According to PBE, the (110) surface of stishovite (SiO2) (12.0 Å slab) has an average distance from each atom to its closest neighbor of 1.747 Å, a height difference between the highest and lowest nuclei in the film of 11.48 Å and a minimum distance between any two atoms of 1.688 Å. According to mBJ, Cr2MoSi6 (C222) has a calculated largest energy gap near the Fermi level of 0.393 eV and a calculated energy of the lowest unoccupied state relative to the highest occupied state of 0.393 eV. At the PBE level, orthorhombic PtSi shows a unit-cell edge length a of 5.652 Å, a lattice parameter b of 3.630 Å, a unit-cell parameter c of 5.992 Å, a ρ_calc of 12.06 g/cm3, an average distance from each atom to its closest neighbor of 2.439 Å and a minimum distance between any two atoms of 2.439 Å. Experiment gives it a = 5.61, b = 3.6, c = 5.95 Å (powder, X-ray diffraction, on the paper's own axes) and a density of 12.4 g/cm³ (300 K). According to HSE06, VWS4 (P-6m2) has a largest local magnetic moment (spin contribution) of 1.004 Bohr magnetons. According to PBE, the (110) surface of Ga2RuLi (Fm-3m) (6.4 Å slab) has a vacuum work function of 4.30 eV. At the PBE level, a neutral Ga vacancy (next to 3 P and 1 Sb) in Ga4P2AsSb (R3m) (32-atom cell) (remark: doubtful: the moment doesn't fit the electron count, so bands are partly filled on this k-mesh) shows a total spin magnetic moment of the cell of 0.692 Bohr magnetons and a largest local magnetic moment (spin contribution) of 0.067 Bohr magnetons. According to r2SCAN, the (101) surface of Ta2Si (I4/mcm) (3.9 Å slab) has a density of states N(E) averaged over approximately E_F ± 0.2 eV of 0.764 states/eV per atom. At the PBEsol level, the (100) surface of AlNi (C2/m) (10.7 Å slab) shows a surface energy of 2.12 J/m^2. According to PBE, Hf5CN4 (I4/m) (remark: without LO-TO splitting) has a highest optical phonon frequency at Γ of 605 1/cm. At the PBEsol level, GaInSc4Y2N8 (Fmm2) shows an average electron effective mass of 0.26 m_0. At the PBE+D3(BJ) level, Ga2TeSe (R3m) shows a unit-cell edge length a of 3.941 Å and a unit-cell parameter c of 24.35 Å. At the PBE0@PBE level, the (110) surface of LiPS3 (C2/m) (22.5 Å slab) shows an electron affinity χ of 3.72 eV.